First-principles data

| formula | space group | system | functional | remark | result | experiment |
|---|---|---|---|---|---|---|
| NaICl2 | R-3m | - | GGA-PBE | - | CBM effective mass 1.25 m0 | - |
| orthorhombic AlW₇ intermetallic | Cmmm, no. 65 | - | GGA-PBEsol | - | θD from elastic constants 368.0 K | - |
| L10 PdCo | - | under biaxial strain of +2% in the (001) plane | MEAM (force field) | - | atomic volume 13.4 A^3/atom | - |
| tetragonal Li₂IBr | P4/mmm, no. 123 | - | DFT-LDA | - | CBM effective mass 0.31 m0 | - |
| cadmium telluride (CdTe) | - | -1.6% uniaxial deformation along [001] | MACE-MPA-0 (machine-learned potential) | - | energy difference ΔE with respect to the unstrained lattice 0.514 meV atom⁻¹; uniaxial stress (tension positive) -0.270 GPa | - |
| hexagonal NbB₂ | - | under biaxial strain of +1.2% in the (0001) plane | GGA-PBEsol | without LO-TO splitting | highest optical phonon frequency at Γ 758 cm-1 | - |
| monoclinic titanium tin selenide (TiSnSe₄) | P2/m, no. 10 | - | rev-vdW-DF2 | - | b 3.660 Å; unit cell dimension c 6.663 Å; mass per unit volume 5.526 g/cm^3; average nearest-neighbor distance ⟨dNN⟩ 2.608 Å; conventional unit-cell parameter β 90.03 ° | - |
| orthorhombic MoAg intermetallic | Cmmm, no. 65 | under biaxial strain of -0.8% in the (100) plane | PET-OMat-S (machine-learned potential) | - | energy difference ΔE with respect to the unstrained lattice 0.449 meV atom⁻¹; average of the two in-plane principal stresses (tension taken as positive) -0.387 GPa | - |
| trigonal Be₂PI | P3m1, no. 156 | - | LDA (VWN) | - | CBM effective mass 0.48 m0 | - |
| cubic Be₂Ti intermetallic | Fd-3m, no. 227 | at 9 GPa | r2SCAN meta-GGA | - | average DOS within approximately ±0.2 eV of the Fermi level 0.329 states/eV per atom; spin polarisation of the electronic states near the Fermi level 40.55 %; largest local spin magnetic moment μ_spin 0.835 Bohr magnetons | - |
| hexagonal lead telluride (PbTe) | P6₃/mmc, no. 194 | under biaxial strain of -4.5% in the (0001) plane | GGA-PBE | - | atomic volume 34.1 A^3/atom | unstrained PbTe (Fm-3m): volume = 33.36 Å³/atom (120 K, diffraction) |
| tetragonal scandium indium nitride (ScInN₂) | P4/mmm, no. 123 | uniaxially strained by +3.6% along [110], zero transverse strain | GGA-PBE | doubtful | wavenumber of the lowest-lying optical phonon at the Brillouin zone centre (negative if imaginary) -65.27 cm-1 | - |
| trigonal gallium aluminum arsenide (Ga₂AlAs₃) | P3m1, no. 156 | under biaxial strain of -1.5% in the (0001) plane | GW (G0W0 from PBE) | - | theoretical bandgap energy 1.57 eV | - |
| orthorhombic Ni₆InBi intermetallic | Pmm2, no. 25 | - | PET-OMat-S (machine-learned potential) | - | isotropic shear modulus μ (Hill approximation) 39.71 GPa; Young's modulus (Voigt–Reuss–Hill average) 108.8 GPa | - |
| trigonal Cd₂SeTe | P3m1, no. 156 | - | bond-order (force field) | - | isotropic shear modulus μ (Hill approximation) 17.90 GPa; Young's modulus (Voigt–Reuss–Hill average) 47.20 GPa; single-crystal elastic constant C11 66.01 GPa; single-crystal elastic constant C12 35.76 GPa; single-crystal elastic constant C13 28.02 GPa; single-crystal elastic constant C33 74.80 GPa | - |
| TaW | Cmmm | +2.4% biaxial strain in the (001) plane | PET-OMat-S (machine-learned potential) | - | atomic volume 17.5 A^3/atom | - |
| hexagonal gallium nitride (GaN) | P6₃/mmc, no. 194 | - | HSE06@PBE | - | theoretical bandgap energy 2.20 eV | GaN (2H, P63mc): band gap = 3.4 eV |
| Au2CuSn3 | C2/m | -3.6% biaxial strain in the (100) plane, other dimensions held | BLYP | - | average DOS within approximately ±0.4 eV of the Fermi level 0.388 states/eV per atom; energy difference ΔE with respect to the unstrained lattice 25.80 meV atom⁻¹; average of the two in-plane principal stresses (tension taken as positive) -5.359 GPa | - |
| cubic PtAg₃ intermetallic | Pm-3m, no. 221 | (001) in-plane biaxial strain of +2.25%, no out-of-plane cell relaxation | EAM (force field) | without LO-TO splitting | highest optical phonon frequency at Γ 176 cm-1 | - |
| CrRh3 | Pm-3m | - | DFT-LDA | - | atomic volume 12.8 A^3/atom | - |
| zirconium tin telluride (ZrSnTe₄) | - | nanosheet | GGA-PBE | - | vacuum work function 5.28 eV | - |
| tetragonal Ti₂La₃N₃O₄ | I-4m2, no. 119 | -0.5% uniaxial deformation along [001] | GGA-PBEsol | - | lattice parameter a 3.910 Å; unit cell dimension c 20.43 Å; mass per unit volume 6.576 g/cm^3; average nearest-neighbor distance ⟨dNN⟩ 2.128 Å; shortest N–neighbor distance in the first coordination shell 1.913 Å; distance from N to its farthest first-shell neighbor 1.959 Å | - |
| triclinic Sb₄SeTe₅ | P1, no. 1 | - | r2SCAN+D3(BJ) | - | atomic volume 31.8 A^3/atom | - |
| orthorhombic VMnO₂F₂ | Ama2, no. 40 | - | r2SCAN meta-GGA | - | net magnetization 1.00 μB/atom | - |
| Hf3ZrO8 | P-4m2 | - | SevenNet-0 (machine-learned potential) | - | formation enthalpy -3.48 eV per atom | - |
| antiperovskite Na₃OI | - | under biaxial strain of -1.2% in the (001) plane | WC | - | theoretical smallest valence-to-conduction band gap at the same k-point 2.009 eV | - |
| BaSrZr2O6 | Amm2 | started as Amm2 | GGA-PBE | - | lattice parameter a 8.406 Å; b 5.946 Å; unit cell dimension c 5.957 Å; mass per unit volume 5.615 g/cm^3; average nearest-neighbor distance ⟨dNN⟩ 2.238 Å; min. NN distance for Zr 2.075 Å | - |
| tetragonal strontium hafnium tin oxide (Sr₂HfSnO₆) | I4/m, no. 87 | - | MACE-MPA-0 (machine-learned potential) | - | atomic volume 13.8 A^3/atom | - |
| trigonal B₂AsSb | P3m1, no. 156 | (0001) in-plane biaxial strain of -2.4%, no out-of-plane cell relaxation | HSE06@PBE | - | theoretical smallest valence-to-conduction band gap at the same k-point 2.197 eV | - |
| trigonal niobium titanium carbide (NbTiC) | P3m1, no. 156 | - | SevenNet-l3i5 (machine-learned potential) | - | isotropic shear modulus μ (Hill approximation) 69.40 GPa; Young's modulus (Voigt–Reuss–Hill average) 177.0 GPa; single-crystal elastic constant C11 245.5 GPa; single-crystal elastic constant C12 62.08 GPa; single-crystal elastic constant C13 77.64 GPa; single-crystal elastic constant C33 257.9 GPa | - |
| monoclinic lead zinc sulfide (PbZnS₂) | Cm, no. 8 | under biaxial strain of -1.5% in the (010) plane | PBE0@PBE | - | theoretical bandgap energy 2.18 eV | - |
| CdZn4S5 | P3m1 | -1% biaxial strain in the (0001) plane | mBJ | - | CBM effective mass 0.41 m0 | - |